With hybrid DFT (HSE06), we obtain for ThSiO4 in I41/a a formation energy per atom of -3.44 eV per atom. Experimentally, ThSiO4 (I41/amd) has a formation enthalpy of -2144 kJ/mol (powder, 298 K, oxide melt solution calorimetry).
With r2SCAN+rVV10, we obtain for PdNa$_{2}$S$_{2}$ in Cmc2$_{1}$ a formation energy per atom of -0.99 eV per atom.
With r2SCAN+rVV10, we obtain for SbO$_{2}$F in I4/m a formation energy per atom of -1.74 eV per atom.
With DFT (r2SCAN), we obtain for PdLaKO$_{4}$ in P4/nmm a formation energy per atom of -1.91 eV per atom.
Calculations on Bi3Se4Br in P21/m with r2SCAN+rVV10 yield a formation energy per atom of -0.49 eV per atom.
With DFT (r2SCAN), we obtain for CoZrH$_{3}$ in Cmcm a formation energy per atom of -0.44 eV per atom.
With DFT (r2SCAN), we obtain for Al$_{3}$Ru$_{2}$Re$_{3}$V$_{2}$ in P4/mmm a formation energy per atom of -0.50 eV per atom.
Calculations on Ru$_{2}$YB$_{2}$ in Fddd with DFT (r2SCAN) yield a formation energy per atom of -0.62 eV per atom.
Calculations on SrBiO2I in Cmcm with r2SCAN+rVV10 yield a formation energy per atom of -2.06 eV per atom.
Calculations on MnCuTl$_{2}$Cl$_{6}$ in Cmmm with r2SCAN+U+rVV10 yield a formation energy per atom of -1.19 eV per atom.
Calculations on AuThSi in P6$_{3}$/mmc with DFT (r2SCAN) yield a formation energy per atom of -0.84 eV per atom.
With r2SCAN+U, we obtain for K2NaCrF6 in P4/mmm a formation energy per atom of -2.98 eV per atom.
Calculations on AlBaFeSe4 in P-1, No. 2 with r2SCAN+rVV10 yield a formation energy per atom of -1.21 eV per atom.
With DFT (r2SCAN), we obtain for VZnO$_{2}$ in R-3m a formation energy per atom of -1.85 eV per atom.
With DFT (r2SCAN), we obtain for Ga$_{4}$Ir$_{4}$Ca in P4/mmm a formation energy per atom of -0.56 eV per atom.
With DFT (r2SCAN), we obtain for PbCa$_{2}$ in Fm-3m a formation energy per atom of -0.70 eV per atom. Experimentally, PbCa2 (Pnma) has a formation enthalpy of -51.5 kcal/mol (298 K).
Calculations on AgHoSe$_{2}$ in P2$_{1}$2$_{1}$2$_{1}$ with DFT (r2SCAN) yield a formation energy per atom of -1.42 eV per atom.
With rev-vdW-DF2, we obtain for TaPd$_{2}$S$_{4}$ in P4/mmm a formation energy per atom of -0.46 eV per atom.
With HSE06+D3, we obtain for Mg$_{3}$SbAs in C2/m a formation energy per atom of -0.57 eV per atom.
Calculations on BaAgF4 in Cmc21 with DFT (r2SCAN) yield a formation energy per atom of -2.74 eV per atom.
Calculations on Au$_{2}$RbCs in R-3m with DFT (PBE) yield a formation energy per atom of -0.28 eV per atom.
With DFT (r2SCAN), we obtain for Ga$_{2}$Pd$_{2}$Sr in I4/mmm a formation energy per atom of -0.74 eV per atom.
Calculations on GaNi$_{3}$Hf$_{3}$Si$_{2}$ in P-62m with DFT (r2SCAN) yield a formation energy per atom of -0.77 eV per atom.
With DFT (r2SCAN), we obtain for Al$_{2}$Ni$_{3}$U in P6/mmm a formation energy per atom of -0.43 eV per atom.
Calculations on Cm$_{3}$NiPd$_{2}$ in Cmcm with DFT (r2SCAN) yield a formation energy per atom of -0.64 eV per atom.
With r2SCAN+U, we obtain for FeCs$_{3}$O$_{4}$ in P-42m a formation energy per atom of -1.40 eV per atom.
With DFT (r2SCAN), we obtain for ZrPd3Si3 in Cmcm a formation energy per atom of -0.73 eV per atom.
Calculations on K2ZnTiO4 in I-4 with r2SCANh yield a formation energy per atom of -2.40 eV per atom.
With DFT (PBE), we obtain for La$_{2}$Sb in I4/mmm a formation energy per atom of -0.91 eV per atom. In experiments on La2Sb (I4/mmm), the formation enthalpy is -293.8 kJ/mol (300 K, direct-reaction isoperibol calorimetry).
Calculations on Cu$_{2}$PtIr$_{3}$Zr$_{2}$ in Cmmm with DFT (r2SCAN) yield a formation energy per atom of -0.69 eV per atom.
With r2SCAN+rVV10, we obtain for Nb$_{3}$RbO$_{2}$N$_{4}$ in Cmcm a formation energy per atom of -1.63 eV per atom.
With DFT (r2SCAN), we obtain for Bi$_{4}$Zn$_{2}$Y$_{3}$Li in P6$_{3}$/mmc a formation energy per atom of -0.71 eV per atom.